crystal, space group, system, theory, E_vac − EF [eV], experiment
TaNb2C2, R-3m, (01-18) slab, DFT-r2SCAN, 3.57, -
Ta2RuOs, Fm-3m, (110) slab, r²SCAN+rVV10, 4.59, -
CaAs2, P21/m, (101) surface, r²SCAN+rVV10, 3.54, -
NiAs-type VP, P63/mmc, (10-10) surface, DFT-r2SCAN, 5.01, -
BaThS2, R-3m, (10-17) slab, DFT-r2SCAN, 2.47, -
TaNiP, Pnma, "(013) slab, non-spin-polarized", DFT-r2SCAN, 4.38, -
2H-NbSe2, -, (0001) slab, DFT-r2SCAN, 5.73, NbSe2 (P63/mmc): work function = 5.9 eV
Nb6O, C2/m, (100) slab, DFT-PBEsol, 4.47, -
CaY2O2, I4/mmm, (103) surface, r²SCAN+rVV10, 2.99, -
Sc2AsP, I41/amd, (001) surface, DFT-r2SCAN, 4.40, -
VAg6Al2, I4/mmm, (001) slab, DFT-r2SCAN, 4.19, -
WCoB, Pnma, "(001) slab, non-spin-polarized", DFT-r2SCAN, 4.68, -
Ti5W4Al2B4C5, P6_3/mmc, (10-10) slab, DFT-PBEsol, 4.09, -
TaW2Mo, Fm-3m, (331) slab, DFT-r2SCAN, 4.40, -
B1 ThC, -, (100) slab, DFT-r2SCAN, 2.86, -
Ti2CBi, P6_3/mmc, (0001) slab, r²SCAN+rVV10, 4.94, -
Lu2ZrWRu4, R-3m, (01-18) slab, DFT-r2SCAN, 4.01, -
MgSc2Zr2N5, I4/mmm, (001) slab, DFT-PBEsol, 2.53, -
Ta2Co2GaSb, Pmc2_1, (010) slab, r²SCAN+rVV10, 4.26, -
Sc3ZrN, Pm-3m, (221) slab, DFT-r2SCAN, 3.31, -
Ir2Ge5, C2/c, (100) slab, DFT-r2SCAN, 4.64, -
L21 Pd2TiAl, -, (110) slab, DFT-r2SCAN, 4.27, -
TlSnNb2S4, Pmm2, (010) slab, r²SCAN+rVV10, 2.99, -
Os5Si4, R-3m, (10-17) surface, DFT-r2SCAN, 4.92, -
TcZn3In8Sn4P16, P-4m2, (112) slab, DFT-r2SCAN, 4.92, -
LiCuAl2, Fm-3m, (210) slab, DFT-r2SCAN, 3.51, -
In4Sb3Se, I-42m, (103) slab, r²SCAN+rVV10, 4.19, -
V7Mn6Fe2, P2/m, (101) slab, DFT-r2SCAN, 4.14, -
Ba2CuInO3Te, P4/nmm, (102) surface, DFT-r2SCAN, 3.33, -
Gd2RhAg, P4/mmm, (102) surface, DFT-r2SCAN, 3.06, -
Sc4WRu5, P4/m, (130) surface, DFT-r2SCAN, 4.15, -
NiCuSn2, P-3m1, "(01-11) surface, no spin", DFT-r2SCAN, 4.37, -